Q: What does PBEsol+D3(BJ) give for Zn₄S₂SeTe [P-4m2] (remark: doubtful: it includes the strain energy of another functional's geometry)?
A: The formation energy is -0.6 eV/atom.

Q: What does DFT-LDA give for YPdAuAg [F222]?
A: The DOS within ~0.4 eV of EF is 0.409 states/eV per atom.

Task: estimate the DFT-LDA result for BaTaNbO₆ [Cm] (under uniaxial strain of +1.5% in the [001] direction).
Answer: volume per atom 15 Å³ per atom

Task: estimate the PET-OMAD-S (machine-learned potential) result for ScCdPt₂In₂ [P-4m2].
Answer: volume per atom 21 Å³ per atom

Task: estimate the AM05 result for SrCaBi₂O₆ [R3] (remark: doubtful: it includes the strain energy of another functional's geometry).
Answer: E_mix (ref. CaBiO₃ and SrBiO₃, both R3) -14.31 meV per atom

Task: estimate the GGA-PBEsol result for ScGa₂AlN₄ [P2/m].
Answer: computed band gap 1.3 eV

Task: estimate the DFT-LDA result for GeSb2Te4 [R3m].
Answer: lowest Γ-point phonon frequency excluding acoustic modes (imaginary reported as negative) 39.30 cm^-1

Task: estimate the HSE result for CdSn₂I₆ [C2/m].
Answer: computed band gap 2.2 eV

Task: estimate the PET-OMat-S (machine-learned potential) result for ZrTiCu₄In₂ [P4/mmm].
Answer: B0 114 GPa

Q: What does PET-OMAD-S (machine-learned potential) give for Mo₆IrPt [Pm-3]?
A: The B0 is 274 GPa.

Q: What does PET-MAD-S 1.6+D3(BJ) (machine-learned potential) give for 2H-SnS2 [P-3m1] (-1.5% biaxial strain in the (0001) plane)?
A: The κl,avg (300 K) is 11.55 W/(m K), the κph(300 K) perpendicular to the c axis is 16.49 W/(m K), the κL along the c axis at 300 K is 1.674 W/(m K) and the isotopically pure lattice thermal conductivity κ_pure at 300 K, averaged over x, y and z is 11.87 W/(m K).
As measured, SnS2 (P-3m1) has a thermal conductivity of 3.45 W/(m K) (nanostructure, 16 nm, in the basal plane, 295 K, microfabricated thermoelectric measurement platform).

Q: What does GGA-PBEsol give for Au2SnGeBr6 [R-3]?
A: The volume per atom is 30 Å³ per atom.